Computed values

With DFT-PBEsol, we obtain for the Pd-Ni-Sn compound PdNiSn8 in C222, orthorhombic a formation enthalpy of -0.23 eV/atom.
With PET-OMat-S (machine-learned potential), we obtain for the Fe-Pt-Ni compound FePt2Ni4 in R-3m, rhombohedral an average volume per atom of 12.4 Å^3/atom.
With SevenNet-0 (machine-learned potential), we obtain for TaSi3Ge4 in P-43m a B0 of 90 GPa.
Calculations on iridium indium tin oxide (IrIn6Sn2O8) in Fm-3m, cubic with SevenNet-0 (machine-learned potential) yield an isotropic aggregate VP of 4.102 km/s, a shear sound speed (polycrystalline) of 1.657 km/s and a Debye temperature ΘD from the average sound velocity of 218.6 K.
Calculations on I1 Nb1 Sb1 in P3m1, trigonal (lattice fixed to that of NbAsI) with PBE+D3(BJ) yield a DOS near EF (about ±0.2 eV) of 0.761 states/eV per atom and an average electron speed at the Fermi level of 3.958 10⁵ m/s.
Calculations on KCo4F13 in I-4 with PBE+U yield a magnetic moment of 0.00 μB/atom.
With DFT-PBEsol, we obtain for ZrPtSi2 in Pmn21 (-1.5% biaxial strain in the (001) plane) a DOS near EF (about ±0.2 eV) of 0.284 states/eV per atom, an E(ε) − E(0) of 6.533 meV atom⁻¹ and an average in-plane stress (tensile positive) of -4.482 GPa.
With DFT-PBE, we obtain for the Cu-Cd compound Cu2Cd5 in P63/mmc, hexagonal a lattice parameter a of 8.364 Å, a c of 8.816 Å, a theoretical density of 8.569 g/cc, a mean NN distance of 2.696 Å, a minimum distance from Cu to its nearest neighbors of 2.632 Å and a longest Cu–neighbour distance in the first coordination sphere of 3.151 Å.
With GW (G0W0@PBE), we obtain for lead metastannate (PbSnO3) in Pm-3m, cubic (lattice fixed to that of BaSnO3) a theoretical smallest direct gap of 2.527 eV. As measured, unstrained PbSnO3 (Fd-3m) has a band gap of 2.8 eV (powder, UV-vis diffuse reflectance).
With DFT-PBEsol, we obtain for Lu2Ni12P7 in P-6 (+1.5% biaxial strain in the (0001) plane) a lattice parameter a of 9.048 Å, a c of 3.552 Å, a theoretical density of 8.382 g/cc, a mean NN distance of 2.280 Å, a minimum distance from Lu to its nearest neighbors of 2.814 Å and a longest Lu–neighbour distance in the first coordination sphere of 3.220 Å.
Calculations on gallium aluminum phosphide (Ga5AlP6) in P3m1, trigonal (uniaxial [1-100] strain of +0.5%) with DFT-PBE yield an effective mass of electrons of 0.17 m0.
With PW91, we obtain for a freestanding sheet of ordered WTe1.5S0.5 (remark: doubtful) an electron affinity of 3.52 eV.
Calculations on cubic caesium antimonide with HSE03 yield a theoretical energy band gap of 1.03 eV. Experimentally, it has a band gap of 1.6 eV (DO3).
Calculations on sodium arsenide (NaAs2) in Fd-3m, cubic with DFT-r2SCAN (remark: doubtful) yield a DOS near EF (about ±0.2 eV) of 0.250 states/eV per atom.
Calculations on MnFeNi2 in Pmm2 with MEAM (force field) yield a Hill shear modulus of 55.74 GPa, an E_VRH of 150.8 GPa, a ν_VRH of 0.353, an isotropic aggregate VP of 5.475 km/s, a shear sound speed (polycrystalline) of 2.612 km/s and a Debye temperature ΘD from the average sound velocity of 386.5 K.
Calculations on C5 Ge3 Si6 Sn2 in P3m1, trigonal with GFN1-xTB (tight binding) yield an average volume per atom of 15.4 Å^3/atom.
Calculations on indium(II) sulfide (InS) in C2/m, monoclinic with PBE+D3(BJ) yield a theoretical energy band gap of 0.73 eV. In experiments on InS (orthorhombic, Pnnm), the band gap is 1.9 eV.
With GW (G0W0@PBE), we obtain for hexagonal lanthanum(III) oxide (remark: doubtful: the step to a band edge, which was taken from another method's bands, may not hold here) a theoretical energy band gap of 5.17 eV. In experiments on it, the band gap is 5.4 eV.
Calculations on thortveitite-type In2Ge2O7 in C2/m with DFT-r2SCAN (remark: doubtful: it includes the strain energy of another functional's geometry) yield a formation enthalpy of -1.84 eV/atom.
With DFT-r2SCAN, we obtain for ordered In0.4Ga0.6P in R3m, rhombohedral an average volume per atom of 22.4 Å^3/atom.
Calculations on rubidium indium zirconium oxide (RbInZr2O6) in I-42m, tetragonal (at a pressure of 6 GPa) with DFT-PBE yield a frequency of the lowest Γ-point optical mode (negative values denote imaginary frequencies) of -148.6 cm^-1.
Calculations on barium magnesium iridium oxide (Ba2MgIrO6) in Fm-3m, cubic with DFT-PBE (remark: not the ground state) yield a magnetic moment of 0.27 μB/atom.
Calculations on ordered Ta0.5Nb0.5W in Pm, monoclinic with DFT-PBEsol yield a DOS near EF (about ±0.4 eV) of 0.673 states/eV per atom and a relative energy vs. P2/m ordering of -3.673 meV atom⁻¹.
With PBE+D3(BJ), we obtain for the Au-Ag-In compound Au2AgIn2 in P3m1, trigonal (at a pressure of 6 GPa) an average volume per atom of 18.9 Å^3/atom.